DFT results

| Compound | Space group | Case | Theory | Remark | Result | observed |
|---|---|---|---|---|---|---|
| Sc2Se3 (scandium(III) selenide) | Immm | +1% uniaxial strain parallel to [010] | r²SCAN | - | lowest optical phonon at the zone centre (negative if imaginary) 76.64 cm⁻¹ | - |
| LiPSr | P4/nmm | - | PET-OMat-S (machine-learned potential) | - | energy of formation -1.00 eV/atom | - |
| FeB-type manganese monoboride | - | +2% equibiaxial strain in (100), other strain components zero | TM | - | calculated band gap 0.00 eV | unstrained MnB (Pnma): band gap 0 eV (a metal, no gap) |
| BNiScZn2 | P4/mmm | - | HSE06 | without LO-TO splitting | top optical phonon 634 cm-1 | - |
| C4HfSiTi6 | P-6m2 | - | HSE06 | - | calculated band gap 0.00 eV | - |
| ordered Zn0.5Cd0.5Sb2 | Pc | - | GAM | - | mean electron mass 0.11 m_e | - |
| C3Lu2N6 | R-3c | under uniaxial strain of +1.6% in the [1-100] direction, other dimensions fixed | LDA | - | calculated smallest direct gap 3.966 eV | - |
| LaO2TeY | I4mm | - | HSE06 | - | mean electron mass 3.99 m_e | - |
| La3S3Sc2Se3Y | Cm | with the lattice vectors of La3YLu2Se3S3 | GGA-PBEsol | without LO-TO splitting | top optical phonon 298 cm-1 | - |
| In2LuSc3Zn2 | I4mm | - | r2SCAN+D3(BJ)-ATM | - | density of states within about 0.4 eV of the Fermi level 0.597 states/eV per atom; energy of mixing from Sc2ZnIn and Lu2ZnIn in the P4/mmm structure 3.675 meV/atom | - |
| ScSn2Zr3 | P-4m2 | - | HSE03 | - | density of states within about 0.2 eV of the Fermi level 0.749 states/eV per atom | - |
| Al2Ta | P6/mmm | - | TM | - | density of states within about 0.2 eV of the Fermi level 0.718 states/eV per atom; mean Fermi velocity 3.645 10⁵ m/s | - |
| Hg3Mg3S4Se2 | Cm | - | OFR2 | - | mean electron mass 0.14 m_e | - |
| MgO2 (magnesium peroxide) | Pa-3 | -1.5% uniaxial strain parallel to [001] | AM05 | - | volume 9.4 Å³/atom | - |
| Ag5Ni | Cmmm | (001)-plane biaxial strain: +1.5% | HSE06 | - | density of states within about 0.2 eV of the Fermi level 0.285 states/eV per atom; energy relative to the unstrained cell 1.532 meV/atom; mean in-plane stress, positive in tension 0.947 GPa | - |
| SrCaF4 | P4/nmm | 2 + 2 superlattice | PET-OMAD-S (machine-learned potential) | - | mean lattice thermal conductivity at 300 K 3.937 W/(m K); lattice thermal conductivity across the c axis at 300 K 4.512 W/(m K); lattice thermal conductivity along the c axis at 300 K 2.787 W/(m K); mean lattice thermal conductivity at 300 K with a single isotope of each element 3.942 W/(m K) | SrCaF4 (alloy, Fm-3m): thermal conductivity 3.38 W/(m K) (295 K) |
| Ca2Zr3O8 | C2/m | - | mBEEF | doubtful | hole mass (harmonic mean over directions) 2.189 m_e | - |
| CdPRb | P4/nmm | - | optPBE-vdW | - | energy of formation -0.39 eV/atom | - |
| ordered Sn0.4Si0.1Ge0.5 | R3m | - | PET-OMAD-S (machine-learned potential) | - | energy of formation 0.08 eV/atom | - |
| MgSn2HgS4 | P2/m | - | TASK | - | density of states within about 0.2 eV of the Fermi level 0.163 states/eV per atom | - |
| GeLaMoO8Y | I-4 | - | vdW-DF-cx | doubtful | mean electron mass 2.65 m_e | - |
| LaNbO8Zr2 | I-4 | - | SevenNet-0+D3(BJ) (machine-learned potential) | - | lowest optical phonon at the zone centre (negative if imaginary) 79.67 cm⁻¹ | - |
| Ge4ScV4Zr3 | I4mm | - | SOGGA | - | volume 16.3 Å³/atom | - |
| Ag2C3Cs2Si | Pmm2 | - | r2SCAN+D3(BJ) | - | highest zone-centre vibration of the computed cell 2010 cm⁻¹ | - |